Computed values

Formula  Space group  System  Functional  Remark  Result  lab value
hexagonal Rb3Sb  P63/mmc  -  LDA  -  V/N 44 Å³/atom  -
delta-WC  -  +2.4% [1-100]/[11-20] shear strain  WC  -  computed bandgap 0.0 eV  unstrained WC (P-6m2): band gap 0 eV (a metal, no gap)
tetragonal TaGaCa2N4  No. 99  -  MACE-MPA-0+D3(BJ) (machine-learned potential)  without LO-TO splitting  highest phonon wavenumber at q = 0 (without LO–TO splitting) 718 1/cm  -
Pb3ZrTi2O9  Pmm2  +2% biaxial strain in the (001) plane, other dimensions held  PET-MAD-S 1.6 (machine-learned potential)  -  E(ε) − E(0) 9.921 meV per atom; ⟨σ∥⟩ (tension positive) 5.612 GPa  -
demicheleite-(I) (BiSI)  -  -  HSE06@PBE  -  computed minimum vertical band gap 2.630 eV  smallest direct gap 1.63 eV (room-temperature photoluminescence peak)
rhombohedral MgSiO3  No. 160  -  rev-vdW-DF2  doubtful  orientationally averaged effective hole mass (harmonic average) 1.357 m₀  -
monoclinic W2SSe2Te  No. 8  +1.2% [001]/[010] shear strain  HSE06@PBE  -  computed minimum vertical band gap 1.639 eV  -
Ge2S3Se  -  2D sheet  GGA-PBE  doubtful  ionization potential 6.1 eV  -
trigonal Ga3P2As  No. 156  using the Al3P2As cell parameters  AM05  -  computed bandgap 1.1 eV  -
tetragonal TiHf2O6  No. 139  external pressure of 4 GPa  GLLB-SC  -  electron effective mass 2.31 m₀  -
orthorhombic NbTa2TiC4  No. 65  +4.5% [100]/[001] shear strain  GGA-PBE  -  near-Fermi-level density of states (DOS, window half-width ≈ 0.2 eV) 0.339 states/eV per atom  -
orthorhombic CGeSi4  No. 44  under uniaxial strain of +3% in the [100] direction  GGA-PBE  -  computed bandgap 0.0 eV  -